First-principles data

1. Hg4SSe3 (P-4m2): DFT-PBEsol computed E_g 0.00 eV
2. Cs2KMoBr6 (Fm-3m): BEEF-vdW largest single-site spin moment (m_max) 2.518 μ_B
3. ZrNbCN (P4/mmm): BEEF-vdW formation energy -1.09 eV/atom
4. RbMgBiCl6 (P312): PET-OMAD-S (machine-learned potential) lowest optical phonon frequency at Γ (imaginary shown as negative) 29.94 cm⁻¹
5. Al2PBi (I-42d), under uniaxial strain of -3% in the [001] direction: PBEsol on HSE06 bands + spin-orbit coupling (remark: doubtful) direction-averaged μ_e at 300 K 526.0 cm² V⁻¹ s⁻¹, electron mobility parallel to the applied stress at 300 K 172.3 cm² V⁻¹ s⁻¹, mean transverse electron mobility (⊥ to the loading axis, 300 K) 702.9 cm² V⁻¹ s⁻¹, one-third of the trace of the hole mobility tensor at 300 K 628.2 cm² V⁻¹ s⁻¹, average μ_h normal to the stress axis at 300 K 430.8 cm² V⁻¹ s⁻¹
6. YZr3N4 (Pm-3m): LAK mean atomic volume 12.9 A^3/atom
7. RhPd3 (I4/mmm): HSE12s net magnetization 0.71 μB per atom
8. B1 aluminum nitride, -1% (110) biaxial strain: GW (G0W0@LDA) computed E_g 6.17 eV [measured: unstrained AlN (2H wurtzite, P63mc): band gap 6.3 eV (direct)]
9. MgCuP (P4/nmm): DFT (r2SCAN) electron band mass 0.47 m₀
10. L21 YPd2Sn, pressurized to 7.5 GPa: DFT (r2SCAN) unit cell dimension a 6.630 angstrom, mass density 9.584 g/cm^3, average nearest-neighbor distance 2.871 angstrom, shortest Pd–X distance (X in the first shell) 2.871 angstrom, longest Pd–X distance (X = first-shell neighbor) 2.871 angstrom, dilatation ΔV/V -5.339 % [measured: YPd2Sn (Fm-3m) at ambient pressure: a = 6.716 Å (polycrystal, powder X-ray diffraction)]
11. Cd5S2Se2Te (R3m): hybrid DFT (HSE06) DOS within ~0.2 eV of E_F 0.090 states/eV per atom
12. AgHg2AlO4 (I-42m): PET-OMat-S (machine-learned potential) (remark: without LO-TO splitting) ω_max(Γ) 659 cm⁻¹
13. C49 hafnium disilicide (Cmcm), (010) biaxial strain, ε_∥ = +1.5%, ε_⊥ = 0: PET-OMat-S (machine-learned potential) lowest optical phonon frequency at Γ (imaginary shown as negative) 97.55 cm⁻¹
14. monoclinic indium germanate: r2SCAN+D3(BJ) mean atomic volume 12.9 A^3/atom [measured: volume 12.54 Å³/atom (diffraction)]
15. TiPtSi (F-43m), pressurized to 4 GPa: DD-r2SCANH computed E_g^dir 2.433 eV
16. Ag2Hg2P2Se7S (P1): DFT (LDA) mean atomic volume 23.0 A^3/atom